Simulation summary

Mg2SO in P4/mmm, (110) surface, 19.4 Å film; LAK; ionisation energy 5.9 eV
GeSb2Se2Te2, sheet; DFT-PBE (remark: doubtful); ionisation energy 5.8 eV
ScKBr4 in Cmmm, (010) face, 10.6 Å thin film; DFT-HSE06; ionisation energy 7.6 eV
Ga2SeS in Pmn21, (100) surface, 9.3 Å film; PBEsol+D3(BJ); ionisation energy 5.2 eV
GaInAs2 in P3m1, (11-20) face, 6.2 Å thin film; DFT-PBE; ionisation energy 5.2 eV
MgSiN2 in P3m1, (11-20) face, 7.8 Å thin film; HSE06@PBE; ionisation energy 5.7 eV
rutile GeO2 in P42/mnm, (110) surface, 15.9 Å film; DFT-PBEsol; ionisation energy 7.8 eV
alpha-GeSe in Pnma, sheet, 1L nanosheet; HSE06@PBE; ionisation energy 4.7 eV; vs expt.: GeSe (orthorhombic (GeS-type, Pnma)): ionisation energy = 5.47 eV (photoemission)
Ga3Al3As3Bi2Sb in Cm, (010) face, 19.2 Å thin film; DFT (LDA); ionisation energy 4.5 eV
PbBrI in R3m, sheet, 2 layers; DFT-PBE (remark: doubtful); ionisation energy 6.4 eV
SnO2 in P3121, (0001) surface, 10.4 Å film; DFT-PBEsol; ionisation energy 7.4 eV; vs expt.: SnO2 (rutile, P42/mnm): ionisation energy = 8.5 eV
BAlN2 in P3m1, (11-20) surface, 5.7 Å film; DFT-PBEsol; ionisation energy 5.1 eV
Ga8Se5S3, sheet; DFT-PBEsol (remark: doubtful); ionisation energy 6.0 eV
LiCsBr2 in P4/nmm, (100) face, 15.7 Å thin film; PBE+D3; ionisation energy 6.0 eV
rocksalt CaO, (110) face, 3.4 Å thin film; PBE0@PBE; ionisation energy 5.4 eV
HgCdS2, (11-20) film, approximately 8 Å thick, {110} in cubic notation, with selenium replacing the outermost sulfur; HSE06@PBE; ionisation energy 6.1 eV